Computed values

PBEsol run on trigonal ordered In0.5Al0.5Sb [P3m1, no. 156] finished: me* = 0.04 mₑ
LDA run on brookite TiO2 [Pbca], -3% uniaxial strain along [001], other dimensions held finished: me* = 1.37 mₑ; vs expt.: unstrained TiO2 (anatase, I41/amd): electron mass = 1 m_e (smallest effective mass, slightly oxygen-deficient)
LAK run on Mo3WSSe7, ultrathin sheet, isotropic in-plane strain of +2% finished: me* = 0.43 mₑ
GFN1-xTB (tight binding) run on marshite (CuI), biaxially strained by -1% in the (111) plane finished: me* = 0.16 mₑ; vs expt.: unstrained CuI (F-43m): electron mass = 0.3 m_e (quoted handbook value)
r²SCAN+rVV10 run on trigonal ZrSSe [P3m1, no. 156] finished: me* = 0.62 mₑ
r2SCAN run on hexagonal BN, -1% [11-20] uniaxial strain finished: me* = 0.55 mₑ
RPBE run on YSi2NbO8 [I-4m2] finished: me* = 2.33 mₑ
rSCAN run on orthorhombic VSrKO4 [Pnma, no. 62], biaxially strained by -3% in the (100) plane (remark: doubtful) finished: me* = 4.65 mₑ
r2SCAN run on tetragonal ordered Sn0.5Si0.5O2 [I41md, no. 109], (001) in-plane biaxial strain of +2.4%, no out-of-plane cell relaxation finished: me* = 0.28 mₑ
PBEsol+D3(BJ) run on monoclinic ordered AlP0.5As0.5 [Cm, no. 8], constrained to the Ga2PAs lattice (remark: doubtful) finished: me* = 0.32 mₑ
r2SCAN run on monoclinic LaYSi2O7 [C2, no. 5], constrained to the YLuSi2O7 lattice finished: me* = 0.61 mₑ
PBE run on monoclinic NbAlO4 [P21, no. 4] (remark: doubtful) finished: me* = 2.55 mₑ